First-principles data

At the PBEsol+SOC level, CoOs3Ga (Cm, #8) shows a density of states N(E) averaged over approximately E_F ± 0.4 eV of 1.014 states/eV per atom and an Os4Ga–Co4Ga mixing energy (I4/m endmembers as reference) of -5.864 meV atom⁻¹.
At the HSE06 level, a (11-20)-oriented ScAu2Zn2Ga surface (P-3m1, #164) (film 8.9 angstroms in thickness) shows a calculated VBM–CBM gap of 0.00 eV.
At the PBEsol level, the (11-20) surface of CoAuIn3 (P3m1) (6.7 Å film) shows a density of states N(E) averaged over approximately E_F ± 0.2 eV of 0.640 states/eV per atom.
According to MACE-MPA-0 (machine-learned potential), Ru3Co2Ni2 (R-3m, #166) has an elastic constant C44 of 123.1 GPa, a polycrystalline Poisson's ratio ν (Hill average) of 0.269, a speed of sound (longitudinal, polycrystalline) of 6.417 km s⁻¹, a transverse acoustic velocity v_T in polycrystalline form of 3.609 km s⁻¹ and a Debye characteristic temperature from elastic data of 516.3 K.
At the vdW-DF3-opt1 level, Ba3LaS4 (P2/c) shows a calculated VBM–CBM gap of 0.00 eV.
At the HISS level, a (110)-oriented Y5Ru4Ni surface (P4/mmm, #123) (film 7.1 angstroms in thickness) shows a vacuum work function of 3.75 eV.
According to r2SCAN, K substituting for Bi (site 2 of 2) in rhombohedral BaBiO3 (R-3) (1 in 8) has a cell parameter a of 6.175 Å, a c of 14.96 Å, an avg. dopant–NN distance (6 neighbors) of 2.434 Å and a change in cell volume per atom of -0.664 %.
At the r²SCAN+D3(BJ) level, a sheet of HfSeTe (Cm) (2 layers) (remark: doubtful: the gap is so narrow that the bands may be crossed or inverted) shows a calculated VBM–CBM gap of 0.12 eV.
At the HSE12s level, Sb substituting for Au in A15 Ta3Au (Pm-3n) (1 in 16) shows a density of states N(E) averaged over approximately E_F ± 0.4 eV of 0.867 states/eV per atom.
Experiment gives Nb2O5 (C2/c) a volume of 11.91 Å³/atom (diffraction). At the r2SCAN level, zeta-Nb2O5 shows a V/N of 12.1 Å3/atom.
At the HSE06 level, the (101) surface of RbSrSb (P4/nmm) (9.3 Å film) shows a calculated minimum direct band gap of 1.542 eV.
At the r²SCAN+D3(BJ) level, ordered In0.75Ga0.25Se (Cm, #8) shows a calculated VBM–CBM gap of 0.90 eV.
According to vdW-DF, a (001) film of In2HfO5 (about 11 Å thick (on the ordered crystal's own axes), with V for the outermost In) has a conduction band minimum below the vacuum level of 3.87 eV.
At the r2SCAN level, a (100)-oriented FrNa2SbS4 surface (I-42m, #121) (film 11.0 angstroms in thickness) shows a surface formation energy of 0.26 J m-2.
At the rVV10 level, Li2SeI6 (R-3, #148) shows a direction-averaged hole mass m_h (harmonic mean) of 1.008 m_0, a VRH shear modulus G of 9.72 GPa, an aggregate Young's modulus Y (VRH) of 24.84 GPa, an elastic constant C11 of 37.47 GPa and an elastic constant C12 of 11.15 GPa.
At the PBEsol level, a (10-11)-oriented SrOs2O6 surface (P-31m, #162) (film 13.6 angstroms in thickness) shows a vacuum work function of 4.12 eV.
According to PET-OMat-S (machine-learned potential), a neutral Fe-on-Si antisite defect in ZrFe10Si2 (C2/m, #12) (26-atom supercell, referenced to the pure elements) has an energy of formation of 1.50 eV.
According to HSEsol, VW3Cr4 (P4/mmm, #123) has a density of states N(E) averaged over approximately E_F ± 0.2 eV of 0.470 states/eV per atom.
At the HSE06 level, ordered ZnS0.625Te0.375 (P3m1, #156) shows a calculated maximum gap around the Fermi energy of 1.131 eV and a calculated occupied-unoccupied gap of 1.131 eV.
At the r2SCAN level, BeMg3S4 (I-42m, #121) shows an electron effective mass of 0.43 m_0.
According to PBEsol, a (11-20) film of Ti6GaN (about 12 Å thick (on the ordered crystal's own axes), with Zr for the outermost Ti) has a vacuum work function of 3.51 eV.
According to HSE06, the (11-20) surface of KLiTlSb (R3m) (4.7 Å film) has a valence band maximum below the vacuum level of 3.95 eV.
According to r2SCAN, substitutional Pt on the Ni site (next to 12 Ni) in Ni7Zn (Fm-3m, #225) (1 out of 28) has a cell parameter a of 7.040 Å, an avg. dopant–NN distance (12 neighbors) of 2.533 Å and a change in cell volume per atom of 1.521 %.
At the LDA level, Sc6Al2O (Fm-3m) shows a density of states N(E) averaged over approximately E_F ± 0.2 eV of 0.978 states/eV per atom.